ZrNiSn (F-43m): calculated and measured properties

Lattice thermal conductivity at 300 K: experiment: 18 W/(m K) (thermal conductivity, single crystal, 295 K, total conductivity); 9 W/(m K) (thermal conductivity, half-Heusler, MgAgAs type, 298 K); 11.4 W/(m K) (thermal conductivity, half-Heusler, 298 K); 8.8 W/(m K) (thermal conductivity, half-Heusler, 298 K) | calculated: Boltzmann equation in PET-MAD, on a structure that the potential relaxed and DFT didn't, by the Boltzmann equation in a learned potential 14.44 W/(m K)